Simulation summary

[r²SCAN] FeB-type SiTi (Pnma), +3% [010] uniaxial strain: average DOS within approximately ±0.2 eV of the Fermi level = 0.277 states/eV per atom, ΔE vs. the undeformed cell = 9.329 meV/atom, applied uniaxial stress (σ > 0 for tension) = 6.694 GPa
[PBE0] In3P2As (P3m1), +1% biaxial strain in the (0001) plane: calculated direct band gap = 1.814 eV
[PET-OMat-S (machine-learned potential)] InAlN2 (P3m1), -2% biaxial strain in the (0001) plane: volume = 12.9 Å^3/atom
[SevenNet-l3i5 (machine-learned potential)] C₂SiTi (R3m): B_0 = 159 GPa
[PET-OMAD-S+D3(BJ) (machine-learned potential)] Se (P3₁21), under biaxial strain of -2.25% in the (0001) plane: ΔE vs. the undeformed cell = 3.716 meV/atom, mean in-plane normal stress in the tension-positive convention = -1.294 GPa
[PW91] IrSn2 (Fm-3m): volume = 22.3 Å^3/atom; vs measured: volume = 21.22 Å³/atom (diffraction)
[PBE+D3(BJ)] GaS₂Se₂Ta (P2/m): mean bond length between the Ta site and its 6 nearest neighbours = 2.501 Å
[r²SCAN] CsNbO₆W (Imma): volume = 15.6 Å^3/atom
[r²SCAN] Bi₂Hf₄LiNaO₁₂ (Pm): directionally averaged hole effective mass (harmonic mean) = 0.961 m₀
[GGA-PBEsol] B2 RuZr (Pm3̄m): average DOS within approximately ±0.2 eV of the Fermi level = 0.297 states/eV per atom, Fermi velocity averaged over the Fermi surface = 6.351 10⁵ m/s, Hill shear modulus = 84.54 GPa, E_Hill = 222.2 GPa, stiffness matrix element C11 = 354.7 GPa, stiffness matrix element C12 = 121.4 GPa
[GGA-PBE] Al₃As₃Mn₆Zr (P6̄m2), +4.5% (0001) biaxial strain, out-of-plane dimension fixed: average DOS within approximately ±0.4 eV of the Fermi level = 0.540 states/eV per atom, near-E_F spin polarization = -8.73 %, largest on-site spin moment = 2.202 μ_B
[LDA] TeZn (P6₃mc), +1% [0001] uniaxial strain: ΔE vs. the undeformed cell = 0.659 meV/atom, applied uniaxial stress (σ > 0 for tension) = 0.751 GPa
[LDA] CrMnSeTe (P3m1), fixed CrFeSeTe cell: average DOS within approximately ±0.2 eV of the Fermi level = 0.967 states/eV per atom, Fermi velocity averaged over the Fermi surface = 2.478 10⁵ m/s, near-E_F spin polarization = -16.56 %, largest on-site spin moment = 3.072 μ_B
[HSE] CaBrCl (P2/m), +1.2% biaxial strain in the (001) plane: calculated energy gap = 6.26 eV
[PET-OMat-S (machine-learned potential)] β-BaO₈P₂Zr: stiffness matrix element C44 = 37.29 GPa
[r2SCAN+rVV10] In₃SbSe₃Te₃ (Pm): average DOS within approximately ±0.2 eV of the Fermi level = 0.146 states/eV per atom
[LDA] C₂SiZr (R3m): conduction-band effective mass = 0.48 m₀
[PET-OMAD-S (machine-learned potential)] Ni2Cu3 (I4/mmm), +3% uniaxial strain along [110]: volume = 10.9 Å^3/atom
[r²SCAN] AgRbS (P4/nmm): calculated energy gap = 1.13 eV
[GGA-PBEsol] GaO₄ScZn (R3m): lowest optical phonon frequency at Γ (imaginary shown as negative) = 102.5 cm-1
[WC] NbSeTe, two-dimensional (2D) nanosheet: calculated energy gap = 0.00 eV
[PBE+D3(BJ)] Sb₂Te₃ (R3̄m): lowest optical phonon frequency at Γ (imaginary shown as negative) = 51.87 cm-1
[PET-OMat-S (machine-learned potential)] Pt₃V (Pm3̄m), under biaxial strain of -1% in the (111) plane: volume = 14.8 Å^3/atom; vs measured: unstrained Pt3V (Pm-3m): volume = 14.49 Å³/atom (diffraction)
[CHGNet 0.3.0+D3(BJ) (machine-learned potential)] ScNbO4 (Cmmm), +2.25% shear strain between [001] and [100]: ΔE vs. the undeformed cell = 1.636 meV/atom, shear stress = 1.898 GPa